DFT results

[the Boltzmann equation for a metal (on r²SCAN's electron-phonon coupling, with PBEsol's spin-orbit correction)] CRu3Th (Pm-3m, #221): mean free path of electrons at 300 K in r2SCAN, with any correction for spin-orbit coupling = 14.3 nm, phonon-limited resistivity at 300 K = 13.33 μΩ cm, resistivity at 300 K of a square wire 8 nm wide in r2SCAN, with any correction for spin-orbit coupling = 33.8 μΩ cm, Drude lifetime of the electrons at 300 K in r2SCAN, with any correction for spin-orbit coupling = 17.5 fs, ratio of the highest to the lowest resistivity by direction in r2SCAN, with any correction for spin-orbit coupling = 1.00, phonon-limited resistivity at 300 K along the best direction in r2SCAN, with any correction for spin-orbit coupling = 13.33 μΩ cm
[r2SCAN] BaSn2P2 (R-3m): density = 5.20 g/cm³, energy above competing phases = 25 meV/atom, cohesive energy = 3.65 eV/atom
[HSE06] CuHg2InSe4 (I-4, #82), temperature: 300 (remark: k-mesh untested): lattice thermal conductivity in its best direction at 300 K by the Boltzmann equation in HSE06 = 1.30 W/(m K), mean lattice thermal conductivity with one isotope of each element at 300 K by the Boltzmann equation in HSE06 = 1.26 W/(m K), lattice thermal conductivity along a at 300 K by the Boltzmann equation in HSE06 = 1.23 W/(m K), lattice thermal conductivity along b at 300 K by the Boltzmann equation in HSE06 = 1.23 W/(m K), lattice thermal conductivity along c at 300 K by the Boltzmann equation in HSE06 = 1.30 W/(m K)
[TASK] O2SrZn (Pnma, #62): theoretical band gap = 3.76 eV [experimental value: O2SrZn (Pnma): band gap = 3.95 eV (nanostructure, optical absorption edge)]
[r²SCAN+rVV10, with independent particles] Se8Ti5 (C2/m, #12): film's extinction coefficient k at 193 nm = 1.72, film's refractive index n at 193 nm = 1.49
[r2SCAN] MgZn2BeO4 (Pmn21), (120) surface: surface energy = 1.25 J/m²
[r²SCAN+rVV10] Bi3SbTe6 (0001) surface (R-3m, #166): surface energy = 0.16 J/m²
[HSE06] ordered Mg0.25Hg0.5Cd0.25Te (I-42m, #121): theoretical least direct gap = 1.11 eV
[HSE06] In4S9Sb2 (P-3c1, #165): theoretical least direct gap = 1.53 eV
[Boltzmann transport at a constant relaxation time (r²SCAN's bands fitted to HSE06's, with spin-orbit coupling)] chalcopyrite AgInS2 (I-42d, #122), temperature: 600, bands: hse06, doping: 19: Seebeck coefficient with 10¹⁹ electrons per cm³ at 600 K from the bands alone = -174 μV/K, conductivity mass with 10¹⁹ electrons per cm³ at 600 K = 0.20 mₑ, complexity factor with 10¹⁹ electrons per cm³ at 600 K = 0.8, peak power factor with electrons at 600 K for 10 fs = 4.4 μW/(cm K²), peak power factor with electrons at 600 K for 10 fs along the best axis = 4.6 μW/(cm K²), ratio of the best axis's peak power factor with electrons at 600 K to the worst axis's at that doping = 1.0
[r²SCAN, with HSE06's ε∞] Mg2O3V (P-3m1, #164): static permittivity = 9.3
[r²SCAN+U] Cu3MgO14V4 (P1, #1): density = 3.64 g/cm³, energy above competing phases = 4 meV/atom